First-principles data

Within DFT-r2SCAN, Fe26Pt3 (I4/mmm) is found to have a volume of 12.2 Å³/atom. Within DFT-PBEsol, Sn2Te3 (R-3m) is found to have a volume of 30.4 Å³/atom. CuHf$_{2}$Y$_{2}$Te$_{2}$ (No. 139) was studied in DFT-r2SCAN, where its volume equals 23.6 Å³/atom. Within DFT-r2SCAN, Ti$_{4}$Ge$_{3}$ (No. 220) is found to have a volume of 16.3 Å³/atom. Within DFT-r2SCAN, Pt$_{5}$HfSi (No. 123) is found to have a volume of 15.8 Å³/atom. Pd2Cu3Hg2 (Cmmm) was studied in DFT-r2SCAN, where its volume equals 15.5 Å³/atom. Measurements on SiSe2 (Ibam) find a volume of 28.28 Å³/atom (diffraction). Within r2SCAN+D4, SiSe$_{2}$ (No. 15) is found to have a volume of 27.2 Å³/atom. Within DFT-r2SCAN, ZrGeSb (No. 129) is found to have a volume of 21.2 Å³/atom. MnTi3O8 (C2/m) was studied in DFT-HSE06, where its volume equals 12.3 Å³/atom. Within HSE06+D3, B$_{17}$PN$_{18}$ (No. 187) is found to have a volume of 10.1 Å³/atom. RhCd$_{14}$Na$_{3}$Te$_{16}$ (No. 5) was studied in r2SCAN+rVV10, where its volume equals 33.3 Å³/atom. When CaS (Fm-3m) is measured, the volume is 23.03 Å³/atom (diffraction). Within r2SCAN+rVV10, rock salt CaS is found to have a volume of 22.8 Å³/atom. Ni$_{16}$Mg$_{6}$P$_{7}$ (No. 225) was studied in DFT-r2SCAN, where its volume equals 11.7 Å³/atom. Within r2SCAN+U+rVV10, Ca2Ni3O8 (P4332) is found to have a volume of 11.1 Å³/atom. Within DFT-r2SCAN, AlScZnO$_{4}$ (No. 10) is found to have a volume of 10.8 Å³/atom. Within DFT-r2SCAN, InSc$_{15}$Fe$_{7}$SrS$_{32}$ (No. 160) is found to have a volume of 21.3 Å³/atom. Within DFT-r2SCAN, KMnS2 (P-1) is found to have a volume of 22.0 Å³/atom. In experiments on Cu(NO3)2 (Pmn21), the volume is 12.92 Å³/atom (diffraction). Within r2SCAN+U+rVV10, Cu(NO3)2 (R-3) is found to have a volume of 13.1 Å³/atom. HfTi2N3 (C2/c) was studied in DFT-r2SCAN, where its volume equals 10.3 Å³/atom. Within DFT-r2SCAN, Ba2Zr2O5 (P4/mmm) is found to have a volume of 16.3 Å³/atom. Within DFT-r2SCAN, Co$_{8}$Si (No. 139) is found to have a volume of 10.9 Å³/atom. Cr$_{8}$K$_{5}$S$_{16}$ (No. 166) was studied in DFT-r2SCAN, where its volume equals 22.2 Å³/atom. Within DFT-r2SCAN, Ba$_{24}$IrB$_{8}$O$_{24}$P$_{7}$ (No. 164) is found to have a volume of 22.2 Å³/atom. Within DFT-r2SCAN, Mg2Hf3O8 (P4332) is found to have a volume of 12.8 Å³/atom.